Simulation summary

Crystal; Space group; System; observed; Method; Volume [Å3/atom]
CaIn2Se4; I422; -; -; PET-OMat-S (machine-learned potential); 29
AlInS3; Cc; -; -; PBEsol; 27
NO2 (nitrogen dioxide); P-1; under 2 GPa; NO2 (P21/c) at ambient pressure: volume 13.54 Å³/atom (228 K, diffraction); r²SCAN+D3(BJ); 11
ZnHg4SSeTe3; Cm; -; -; MACE-MPA-0 (machine-learned potential); 32
TaSn3S5TeSe2; Pm; -; -; rVV10; 26
h-BN-type magnesium oxide; -; -; MgO (Fm-3m): volume 9.28 Å³/atom (77 K, diffraction); PBEsol; 11
In4Al2PSb5; P3m1; -; -; PET-OMAD-S (machine-learned potential); 31
Ti2PtAg; P4/mmm; -; -; EAM (force field); 17
BiSbS2O2; Cmcm; -; -; r²SCANh; 18
CuHg2GaTe3S; Cm; -; -; LDA; 28
fluorite-type cobalt disilicide; -; -; volume 12.87 Å³/atom (diffraction); PBEsol; 12
Al2NP; P3m1; -; -; PET-OMat-S (machine-learned potential); 15
In3PSb2; P3m1; -; -; LDA; 31
ZnGa6SiN8; P-42m; -; -; GFN1-xTB (tight binding); 13
Mg2GeO4 (magnesium orthogermanate); Fddd; -; Mg2GeO4 (Fd-3m): volume 10.01 Å³/atom (diffraction); rigid-ion Morse (force field); 12
Ti2CAs; R3m; -; -; mBEEF; 13
Hf3TaN4; P-6m2; -; -; r2SCAN; 11
AlB4Sb5; R3m; -; -; HSE06; 20
Cd5Hg3S8; P3m1; -; -; PET-MAD-S 1.6+D3(BJ) (machine-learned potential); 25
Cu3Pt; Pm-3m; -; -; HSE06; 13
Sb2O2Se; I4/mmm; -; -; r2SCAN; 17
Mg2OS; Pmmn; (001) biaxial strain, ε = +0.8%; -; PET-OMat-S (machine-learned potential); 14
Cs2RbTlF4; P2/m; -; -; vdW-DF2; 26
SrCa3Rh; Pm-3m; -; -; LDA; 33